* ordered Cd0.8Hg0.2Te (R3m): TPSSh calculated band gap 0.91 eV [lab value: Cd0.8Hg0.2Te (alloy, F-43m): band gap = 1.05 eV (300 K, optical transmission)]
* GeS2 (I-42d): HSE calculated band gap 3.73 eV [lab value: GeS2 (phase not stated): band gap = 3.4 eV]
* SrPb5Te6 (C2/m): SCAN+rVV10 calculated band gap 1.22 eV
* La2TiNbGe2 (P-4m2), (001)-plane biaxial strain: +2%: HSE calculated band gap 0.00 eV
* BiSb3P4O4 (P1): rVV10 calculated band gap 0.82 eV
* Zn2HgAsI3 (Pm), (010)-plane biaxial strain: +0.8%: HSE calculated band gap 1.57 eV
* ScLaPt2Al2 (P-3m1), P = 4 GPa: r2SCAN+SOC calculated band gap 0.00 eV
* CoMnO3 (R3), in the unit cell of CoNbO3: rVV10+U calculated band gap 0.92 eV